Compound  Space group  Case  Method  Remark  Result  experiment
Sn3SiGe4  P3m1  -  PBE  -  density of electronic states g(E) within roughly 0.2 eV on either side of the Fermi level 0.079 states/eV per atom  -
BaMgO8P2Rb2  P-3m1  -  SevenNet-0+D3(BJ) (machine-learned potential)  without LO-TO splitting  highest-frequency Γ mode without LO–TO splitting 1073 cm-1  -
Co4Nb3Ti  P4/mmm  +2% biaxial strain in the (001) plane, other dimensions held  PBE  -  net spin moment 0.79 Bohr magnetons per atom  -
ordered Ga0.5Al0.5N  P3m1  -1% uniaxial strain along [11-20]  PBEsol  -  static dielectric constant 9.4  -
NbRu  P-6m2  -  SevenNet-0 (machine-learned potential)  -  mean atomic volume 16.2 A^3/atom  NbRu (P4/mmm): volume 15.88 Å³/atom (diffraction)
NaNbS2  P63/mmc  -  PBEsol  -  ρ 4.278 g/cm³; avg. NN distance rNN 2.562 angstrom; lattice parameter a 3.374 angstrom; cell length c 14.17 angstrom; average Na-site bond length (14 nearest neighbors) 3.149 angstrom  a = 3.336, c = 14.52 Å
ZrGeSi2O8  Imm2  -  rigid-ion Morse (force field)  without LO-TO splitting  highest-frequency Γ mode without LO–TO splitting 1086 cm-1  -
NaAg4Br5  C2/m  +0.8% biaxial strain in the (001) plane  WC  -  mean atomic volume 23.3 A^3/atom  -
AgO2Rb3  R-3c  -  SevenNet-0 (machine-learned potential)  -  mean atomic volume 26.5 A^3/atom  AgO2Rb3 (P212121): volume 24.55 Å³/atom (diffraction)
ordered Sn0.75Ge0.25  P-4m2  -2.4% biaxial strain in the (001) plane  PBE  -  lattice parameter a 4.441 angstrom; cell length c 6.591 angstrom; ρ 5.477 g/cm³; avg. NN distance rNN 2.735 angstrom; smallest first-neighbour distance of tin 2.703 angstrom; maximum first-shell bond length around tin 2.830 angstrom  -
Ge4NiPd2Pt  Pm  -1.5% uniaxial strain along [100]  PBE  -  density of electronic states g(E) within roughly 0.2 eV on either side of the Fermi level 0.334 states/eV per atom; total energy per atom referenced to zero strain 1.354 meV/atom; uniaxial stress (+ tensile, − compressive) -1.877 GPa  -
N3Nb2V  P-62m  -  r²SCAN  -  density of electronic states g(E) within roughly 0.4 eV on either side of the Fermi level 0.253 states/eV per atom  -
AlC2MgNi6  P4/mmm  at 10 GPa  PET-MAD-S 1.6 (machine-learned potential)  -  mean atomic volume 10.1 A^3/atom  -
ordered Hf0.25Ti0.75O2  Immm  -1% uniaxial strain along [010]  PBE  -  mean atomic volume 11.1 A^3/atom  -
Hf3TiAl2C2  P3m1  +1.5% biaxial strain in the (10-10) plane  r²SCAN  -  density of electronic states g(E) within roughly 0.2 eV on either side of the Fermi level 0.303 states/eV per atom; total energy per atom referenced to zero strain 7.229 meV/atom; average in-plane stress (tensile positive) 4.706 GPa  -
MoP  P-6m2  -2.4% uniaxial strain along [0001], other dimensions held  LDA  -  lowest optical phonon frequency at Γ (imaginary shown as negative) 434.8 cm-1  -
Al7MoRh3W  P312  -  MACE-MPA-0 (machine-learned potential)  -  mean atomic volume 14.7 A^3/atom  -
wurtzite CdO  P6_3mc  -  PBEsol+U  -  mean atomic volume 16.3 A^3/atom  CdO (Fm-3m): volume 12.94 Å³/atom (diffraction)
Co3Ta  R-3m  +2.4% biaxial strain in the (0001) plane  PBEsol  -  mean atomic volume 11.9 A^3/atom  unstrained Co3Ta (R-3m): volume 12.21 Å³/atom (diffraction)
O6Pb2SnTi  P4/mmm  -  PBEsol  -  calculated minimum direct band gap 2.284 eV  -
BaNb2O6Pb  P4mm  +1% biaxial strain in the (001) plane  PBEsol  -  lattice parameter a 5.811 angstrom; cell length c 4.034 angstrom; ρ 7.636 g/cm³; avg. NN distance rNN 2.177 angstrom; smallest first-neighbour distance of niobium 2.007 angstrom; maximum first-shell bond length around niobium 2.055 angstrom  -
L10 PdZn  P4/mmm  +1% uniaxial strain along [100]  PW91  -  mean atomic volume 14.3 A^3/atom  unstrained PdZn (P4/mmm): volume 14.06 Å³/atom (diffraction)
Mn3Ni2Pt3  P4mm  on the lattice of Mn3Co3Ni2  LDA  -  calculated band gap Eg 0.00 eV  -
CoMnNi3Pt3  P4mm  -  PBEsol  -  density of electronic states g(E) within roughly 0.2 eV on either side of the Fermi level 1.255 states/eV per atom; spin polarization around the Fermi energy -48.52 %; highest spin magnetic moment among all atomic sites 3.377 μ_B  -